{"formula": "MnInAl₂", "sg": "I4/mmm", "xc": "r2SCAN-L", "atomic volume [Å3/atom]": 16}
{"formula": "PbInFeF₆", "sg": "P3m1", "xc": "PBE0", "total magnetic moment per atom [μ_B/atom]": 0.6}
{"formula": "V₂Cr₃", "sg": "I4/mmm", "xc": "r2SCAN", "lattice constant a [Å]": 2.878, "c-axis length [Å]": 14.47, "ρ [g cm⁻³]": 7.148, "average nearest-neighbor distance [Å]": 2.471, "average distance d_avg from Cr to the 8 nearest atoms [Å]": 2.488}
{"formula": "1T-titanium(IV) sulfide", "case": "ε_[112̄0] = +1%, uniaxial", "xc": "LDA", "atomic volume [Å3/atom]": 17, "experiment": "unstrained TiS2 (P-3m1): volume 19.14 Å³/atom (diffraction)"}
{"formula": "Cd2SeTe", "sg": "P4/nmm", "xc": "PBEsol", "computed energy gap [eV]": 0.0}
{"formula": "ordered GeS₀.₂₅Se₁.₇₅", "sg": "P3m1", "case": "lattice parameters set to Sn₄SSe₇ values", "xc": "rVV10", "average nearest-neighbor distance [Å]": 2.702, "average distance from the Ge site to its 6 nearest neighbors [Å]": 2.708}
{"formula": "ScCo₂Zr", "sg": "Fm3̄m", "xc": "PBEsol", "softest optical mode frequency at q = 0 (negative if unstable) [cm⁻¹]": 156.7}
{"formula": "ScHf4Ti", "sg": "Amm2", "case": "+1.2% biaxial strain in the (100) plane", "xc": "PET-OMat-S (machine-learned potential)", "softest optical mode frequency at q = 0 (negative if unstable) [cm⁻¹]": 86.09}
{"formula": "Al6GaN3As4", "sg": "R3m", "xc": "GAM", "atomic volume [Å3/atom]": 18}
{"formula": "Nb6AlBi", "sg": "Pm-3", "case": "on the lattice of Nb6InBi", "xc": "HSE06", "density of electronic states g(E) within roughly 0.2 eV on either side of the Fermi level [states/eV per atom]": 1.017}
{"formula": "CuAl₃", "sg": "Pm3̄n", "xc": "LAK", "density of electronic states g(E) within roughly 0.2 eV on either side of the Fermi level [states/eV per atom]": 0.373}
{"formula": "ordered CdSe₀.₄Te₀.₆", "sg": "R3m", "xc": "r2SCAN", "remark": "without LO-TO splitting", "highest phonon wavenumber at q = 0 (without LO–TO splitting) [cm⁻¹]": 187}
{"formula": "NbTiS3Te", "sg": "P3m1", "xc": "HSE06+D3(BJ)", "formation energy per atom [eV atom⁻¹]": -1.2}
{"formula": "Cs₂LiRhBr₆", "sg": "P3̄m1", "xc": "PET-OMAD-S (machine-learned potential)", "GH [GPa]": 5.38, "Hill-averaged Young's modulus [GPa]": 13.92, "C11 [GPa]": 26.48, "C12 [GPa]": 8.04, "C13 [GPa]": 2.23, "C33 [GPa]": 24.52}
{"formula": "ordered Si₀.₅Ge₀.₁Sn₀.₄", "sg": "I4̄m2", "xc": "PBEsol", "ΘD (elastic) [K]": 337.7}
{"formula": "Al₃P₂As", "sg": "Pmm2", "xc": "GFN1-xTB (tight binding)", "remark": "without LO-TO splitting", "highest phonon wavenumber at q = 0 (without LO–TO splitting) [cm⁻¹]": 416}
{"formula": "MgSc2SiN4", "sg": "I-42m", "xc": "r2SCAN", "formation energy per atom [eV atom⁻¹]": -1.5}
{"formula": "ScBiO₃", "sg": "Cc", "xc": "PBEsol", "direction-averaged optical dielectric constant": 5.979, "long-wavelength refractive index n∞ averaged over polarisation directions": 2.445}
{"formula": "La₂CuAu", "sg": "Amm2", "case": "lattice parameters set to La₂PtAu values", "xc": "r2SCAN", "electron-phonon resistivity at 300 K [μΩ·cm]": 37}
{"formula": "gold monobromide", "sg": "Cmme", "xc": "WC", "computed energy gap [eV]": 1.1}
{"formula": "Ba₃PCl₃", "sg": "Pm3̄m", "xc": "BEEF-vdW", "C44 [GPa]": 11.46, "VRH Poisson's ratio": 0.252, "speed of sound (longitudinal, polycrystalline) [km s⁻¹]": 3.834, "speed of sound (shear waves, polycrystal) [km s⁻¹]": 2.209, "ΘD (elastic) [K]": 216.8}
{"formula": "Na₃LuF₆", "sg": "R3", "xc": "PBEsol", "remark": "doubtful", "mh* (harmonic average over directions) [m₀]": 9.109}
{"formula": "Cu₂P", "sg": "Fm3̄m", "xc": "PET-OMat-S (machine-learned potential)", "GH [GPa]": 50.61, "Hill-averaged Young's modulus [GPa]": 132.4, "C11 [GPa]": 169.8, "C12 [GPa]": 87.74, "C44 [GPa]": 58.24, "VRH Poisson's ratio": 0.308}
{"formula": "Sr₂LaNbO₆", "sg": "C2/m", "xc": "MACE-MPA-0+D3(BJ) (machine-learned potential)", "formation energy per atom [eV atom⁻¹]": -3.2}
{"formula": "HfCuGa", "sg": "P-6m2", "xc": "PET-OMat-S (machine-learned potential)", "C44 [GPa]": 86.47, "maximum phonon frequency at Γ (simulation cell) [cm⁻¹]": 248.7, "VRH Poisson's ratio": 0.253, "speed of sound (longitudinal, polycrystalline) [km s⁻¹]": 4.593, "speed of sound (shear waves, polycrystal) [km s⁻¹]": 2.641, "ΘD (elastic) [K]": 344.0}
{"formula": "Ba₂LaTaO₆", "sg": "R3̄", "case": "ε_[11̄00] = +2.4%, uniaxial", "xc": "PBEsol", "remark": "doubtful: the cells may differ in a second way, such as a distortion that only some of them made, so their differences needn't come from the stated change", "uniaxial stress (tension positive) [GPa]": 2.817}
{"formula": "Cs₃CuF₆", "sg": "P1̄", "xc": "HISS", "computed energy gap [eV]": 4.9}
{"formula": "CoAl₄", "sg": "I4/mmm", "xc": "PET-OMAD-S (machine-learned potential)", "atomic volume [Å3/atom]": 14}
{"formula": "C15b Laves phase MgSnCu₄", "xc": "r2SCAN", "electron-phonon resistivity at 300 K [μΩ·cm]": 10}
{"formula": "rutile-type iridium dioxide", "xc": "WC", "density of electronic states g(E) within roughly 0.2 eV on either side of the Fermi level [states/eV per atom]": 0.477}
{"formula": "divanadium hydride", "sg": "C222", "case": "lattice parameters set to Ta₂H values", "xc": "PBEsol", "density of electronic states g(E) within roughly 0.2 eV on either side of the Fermi level [states/eV per atom]": 0.904, "⟨vF⟩ [10⁵ m/s]": 2.430, "isotropically averaged Drude plasma energy [eV]": 3.758, "mean ρ0 × λ over crystal directions [10⁻¹⁶ Ω m²]": 10.66}
{"formula": "pearl ash", "sg": "P6₃/mcm", "xc": "HSE06+BSE", "binding energy E_bind of the lowest momentum-direct exciton [eV]": 2.558, "BSE refractive index at 589 nm": 1.626, "experiment": "K2CO3 (monoclinic, P21/c): refractive index 1.531 (at 589 nm)"}